Simulation summary

MACE-MPA-0 (machine-learned potential) run on Heusler ZrCu₂Al finished: volume per atom = 15 Å^3/atom
rigid-ion Morse (force field) run on rutile SnO₂, under biaxial strain of +3% in the (001) plane finished: volume per atom = 12 Å^3/atom; vs measured: unstrained SnO2 (P42/mnm): volume 11.92 Å³/atom (diffraction)
DFT-r2SCAN run on NaCl-type SrS, 8 GPa finished: volume per atom = 25 Å^3/atom; vs measured: SrS (Fm-3m) at ambient pressure: volume 27.27 Å³/atom (diffraction)
DFT-PBEsol run on antifluorite Na₂Se finished: volume per atom = 26 Å^3/atom; vs measured: volume 26.31 Å³/atom (diffraction)
DFT-PBE run on zinc-blende GaSb, under biaxial strain of -3.6% in the (001) plane finished: volume per atom = 29 Å^3/atom
DFT-PBEsol run on Ti2NbCN2 (I4mm) finished: volume per atom = 10 Å^3/atom
DFT-PBE run on N2 Si1 Zn1 (R3̄m) finished: volume per atom = 9 Å^3/atom
DFT-PBEsol run on N4 Nb1 Ti3 (Cmmm) finished: volume per atom = 10 Å^3/atom